Computed values

At the rev-vdW-DF2 level, Lu incorporated on the Y sublattice in rhombohedral YTaN₂ (space group R3̄m, #166) (sublattice concentration 1/7) (remark: doubtful: it includes the strain energy of another functional's geometry) shows a substitution energy of -0.1 eV. At the EAM (force field) level, Co2Cu5Al5 (space group P3m1) (remark: doubtful: it relaxed to a cell whose proportions differ from the given one's by over 8%) shows an elastic constant C44 of 26.42 GPa and a Poisson's ratio (Hill average) of 0.355. At the PBEsol+SOC level, a neutral Pu monovacancy in cubic Laves phase PuAl₂ (24-atom simulation cell) (remark: doubtful: the moment doesn't fit the electron count, so bands are partly filled on this k-mesh) shows a net spin moment of the cell of 5.278 μB, a largest spin moment on one atom of 4.604 μB and a largest orbital moment on one atom, in size of 2.534 μB. According to HSE06, orthorhombic Sr₃SiO(001) surface (space group Pnma, #62) (thickness t = 10.6 Å) has an electron affinity of 1.5 eV. According to MACE-MPA-0 (machine-learned potential), tetragonal HfTiTaPd (space group P4mm, #99) has a bulk modulus of 153 GPa. According to GGA-PBEsol, the (100) surface of RhCo5Ni2 (space group Pmmn) (8.1 Å film) has a net magnetic moment of 1.4 μB per atom. According to r²SCAN+rVV10, a sheet of CoSe2 (space group P-3m1) (2 layers) has a calculated band gap of 0.0 eV. Experiment gives bulk CoSe2 (pyrite, Pa-3) a band gap of 0 eV (a metal, no gap). At the HISS+SOC level, a thin film exposing the (112̄0) face of CdInSbSe (thickness: approx. 9 Å, indexing: ordered cell) shows an ionization potential of 5.6 eV. At the r²SCAN level, Na incorporated on the Sr sublattice in orthorhombic SrY₂O₄ (strontium yttrium oxide) (space group Cmcm, #63) (10% Na-doped) shows a calculated widest gap near the Fermi level of 3.689 eV and a calculated gap between filled and empty levels of 0.000 eV. In experiments on undoped SrY2O4 (Pnma), the band gap is 6.1 eV (vacuum-ultraviolet reflectance). At the HSE06 level, tetragonal TiRu₂Pt₂Al₃(110) surface (space group P4mm, #99) (thickness t = 6.5 Å) (remark: doubtful: it includes the strain energy of another functional's geometry) shows a surface energy of 1.9 J/m². At the HSE06 level, tetragonal SrMgLaIn(110) surface (space group P4mm, #99) (thickness t = 11.1 Å) (remark: doubtful: it includes the strain energy of another functional's geometry) shows a surface energy of 0.6 J/m². At the HISS level, the (110) surface of Ti4Nb4Rh (space group I4/mmm) (13.6 Å film) shows a calculated band gap of 0.0 eV. At the r²SCAN level, Li substituting for Ga (5-fold site) in La2Rh4Ga3Al (space group C222) (1 in 9) shows a density of states within about 0.4 eV of the Fermi level of 0.505 states/eV per atom. According to v2-sregTM, monoclinic Ir₃Ni₇(110) surface (space group C2/m, #12) (thickness t = 10.4 Å) has a work function of 5.0 eV. According to r²SCAN, a neutral F interstitial in Na2ScAgF6 (space group R3) (30-atom cell) has a largest shift of a host atom of 0.945 Å. At the GGA-PBEsol level, monoclinic Au₃Ag₂Zn₂(001) surface (space group C2/m, #12) (thickness t = 6.3 Å) shows a surface energy of 1.4 J/m².